crystal	space group	case	theory	remark	result	experimental value
InTi4N3	P-6m2	-	r²SCAN	-	formation energy per atom -1.6 eV/atom	-
LuSBr	Pmmn, #59	-	r²SCAN	-	calculated Kane energy at the minimum direct band gap 0.00 eV	-
HfCs2Cl6	P-3m1, #164	-	r²SCAN	-	clamped-ion permittivity ε∞ computed with the r2SCAN functional 2.79	-
Tl4BO3Cl	Amm2, #38	-	r²SCAN	-	formation energy per atom -1.3 eV/atom	-
GaIr2Li	Fm-3m, #225	-	GGA-PBEsol	-	mass per unit volume 15.01 g/cm^3; D(EF) 0.78 per eV per atom	-
β-TiLi2O3	-	-	an optimally tuned hybrid (PBE-based)	-	calculated optimally tuned hybrid-functional separation between the lowest direct gap and the fundamental gap 0.21 eV; optimally tuned short-range exact-exchange fraction 25.5 %; spread Ω of the Wannier function used in the optimal tuning 1.03 Å²	-
Bi3Ba4KO	I4/mcm, #140	-	Boltzmann equation in r2SCAN+rVV10	-	orientation-averaged phonon thermal conductivity at 300 K from r²SCAN Boltzmann transport calculations 1.00 W m-1 K-1; lattice contribution to the thermal conductivity along the least conducting axis at 300 K, calculated by solving the BTE with the r²SCAN functional 0.99 W m-1 K-1; κL anisotropy (max/min) at 300 K from the r²SCAN phonon BTE 1.05	-
Cd2Pd2Sr	I4/mmm, #139	-	phonons alone in r2SCAN, at 300 K	-	electron mean free path λ at 300 K (r2SCAN) 21.1 nm	-
CaSb2O4	C2/m, #12	-	r2SCAN+rVV10, averaged at 300 K	-	average hole effective mass 1.41 m0	-
chalcopyrite GaAgTe2	-	-	r2SCAN+rVV10	-	V/N 30 Å3/atom	volume 29.51 Å³/atom (diffraction)
AuPd2Y	P4/mmm, #123	wavelength: 633, thickness: 10	r2SCAN, for the best-conducting or the mean polarisation	-	lowest plasmon resonance energy (max-conductivity or avg. polarization) 8.55 eV	-
Ga(NH2)F2	Cmc21	-	r2SCAN+rVV10	-	V/N 10 Å3/atom	-
KPb2Ta3O10	P4/mmm	-	r²SCAN	-	V/N 15 Å3/atom	-
GaTi2N	P63/mmc, #194	-	PBEsol with the coupling to phonons	-	linear specific heat coefficient 4.90 mJ/(mol K²)	-
ReNaSiO6	I-4, #82	-	r²SCAN	-	V/N 10 Å3/atom	-
Tl2Sn	Cmcm	-	r²SCAN	-	mass per unit volume 9.87 g/cm^3; energy relative to the most stable decomposition products 89 meV per atom; cohesive energy (E_coh) 2.39 eV/atom; D(EF) 0.50 per eV per atom	-
Li2NaPH2	Pmc21, #26	-	r²SCAN	-	calculated band gap 2.7 eV	-
NbTiSr2O5S	P4mm, #99	-	r2SCAN, for the best-conducting or the mean polarisation	-	lowest plasmon resonance energy (max-conductivity or avg. polarization) 1.49 eV	-
GaMgCa2N3	Cm, #8	-	r²SCAN	-	V/N 14 Å3/atom	-
ZnCu3Li2	P-3m1, #164	-	r²SCAN	-	mass per unit volume 6.14 g/cm^3; energy relative to the most stable decomposition products 80 meV per atom; cohesive energy (E_coh) 2.74 eV/atom; D(EF) 0.28 per eV per atom	-
HfHgO3	R-3c, #167	-	HSE06	-	calculated band gap 2.8 eV	-
Rh3Se8	R-3, #148	-	r²SCAN	-	width of the spectral range with hyperbolic behavior 0.23 eV; CIE 1976 a,b chroma 4; CIE 1976 lightness (L*) 74; a* -4; b* 1; minimum ħω_p over polarizations 1.07 eV	-
Ge2SeBr2	Pmn21	-	r2SCAN+rVV10	-	conduction-band effective mass 0.56 m0	-
SrSb2S4	R-3m, #166	-	r2SCAN+rVV10, averaged at 300 K	-	average hole effective mass 1.74 m0	-
ZnTe	P6422	-	r²SCAN	-	ε∞ 10.86	ZnTe (sphalerite, F-43m): electronic permittivity 7.28
RhZr4As	I422, #97	-	r2SCAN+rVV10	-	formation energy per atom -0.8 eV/atom	-
PtLu2Si	Fm-3m, #225	-	r²SCAN	-	V/N 20 Å3/atom	-
In3Sb2Te3	R-3m, #166	-	r2SCAN+rVV10	-	net magnetization 0.0 μB/atom	-
YRu3B2	P6/mmm	-	phonons alone in r2SCAN, at 300 K	-	electron mean free path λ at 300 K (r2SCAN) 3.3 nm	-
CuBe2BS4	I-42m	temperature: 300	r²SCAN	-	lattice thermal conductivity along the most conductive direction at 300 K (BTE, r2SCAN) 22.72 W m-1 K-1; average LTC at 300 K excluding isotope scattering, from r2SCAN Boltzmann transport calculations 22.29 W m-1 K-1; four-phonon contribution to the total scattering rate of heat-carrying phonons at 300 K (BTE, r2SCAN) 6 %; phonon mean free path at 50% cumulative lattice thermal conductivity at 300 K (BTE, r2SCAN) 187.0 nm	-
SnMgN2	I-42d, #122	-	HSE06	-	net magnetization 0.0 μB/atom	-
LiSCN	C2/m, #12	-	r2SCAN+rVV10	without LO-TO splitting	highest optical phonon frequency at Γ 2122 cm^-1	-